- Li2SrSnS4 (I-42m), -1.2% uniaxial strain along [100]: PBE theoretical minimum vertical band gap 2.477 eV; vs experimental value: unstrained Li2SrSnS4 (I-42m): band gap 3.1 eV (powder, optical absorption edge)
- δ-hafnium nitride: PBEsol a 4.490 Å, crystallographic density Dx 14.12 g/cm3, mean NN distance 2.245 Å, smallest first-neighbour distance of nitrogen 2.245 Å, longest N–X distance (X = first-shell neighbor) 2.245 Å; vs experimental value: a = 4.527 Å (powder X-ray diffraction), density 13.9 g/cm³ (cubic)
- hexagonal sodium arsenide (P63/mmc), in the Na3Sb lattice: HSE03 theoretical Eg 0.19 eV
- orthorhombic Cs1 Li1 Mn1 O3 (Cmcm): PBE+U magnetization M 0.00 Bohr magnetons per atom
- Ga5P3As2 (I-4m2): PBEsol (remark: doubtful: it includes the strain energy of another functional's geometry) ΔHf -0.35 eV/atom
- rhombohedral O6 Pb2 Pd1 Zn1 (R3): PBEsol (remark: without LO-TO splitting) top zone-centre optical mode 557 cm-1
- monoclinic Si4 Ti3 V1 (Pm): PET-MAD-S 1.6 (machine-learned potential) Hill shear modulus 101.5 GPa, VRH Young's modulus 247.7 GPa, Poisson's ratio νH in the Hill approximation 0.221, polycrystalline longitudinal sound velocity 7.971 km s⁻¹, transverse sound velocity vt of the polycrystalline aggregate 4.772 km s⁻¹, θD from the mean sound velocity 647.7 K
- tetragonal Ba1 O2 S1 Sn1 (P4mm): PBE (remark: doubtful) electronic density of states near the Fermi level (within about 0.2 eV) 0.036 states/eV per atom
- orthorhombic Ge1 Si1 Ta1 Zr1 (Pmm2): LDA crystallographic density Dx 9.265 g/cm3, mean NN distance 2.626 Å, a 3.733 Å, unit-cell parameter b 7.412 Å, unit cell dimension c 4.831 Å, mean bond length between the Ta site and its 10 nearest neighbours 2.819 Å
- L12 ScGa3 (Pm-3m): LDA lowest zone-center optical phonon frequency (negative if imaginary) 138.4 cm-1
- Pd3Cu (Cmmm), on the lattice of Ni3Cu: PBEsol mean NN distance 2.456 Å, mean bond length between the Pd site and its 12 nearest neighbours 2.464 Å
- tetragonal F6 Fe2 Sn1 (P42/mnm): r2SCAN theoretical lowest unoccupied minus highest occupied band energy on the Brillouin-zone sampling grid (can exceed the band gap, 0 if smaller than 0.1 eV) 1.32 eV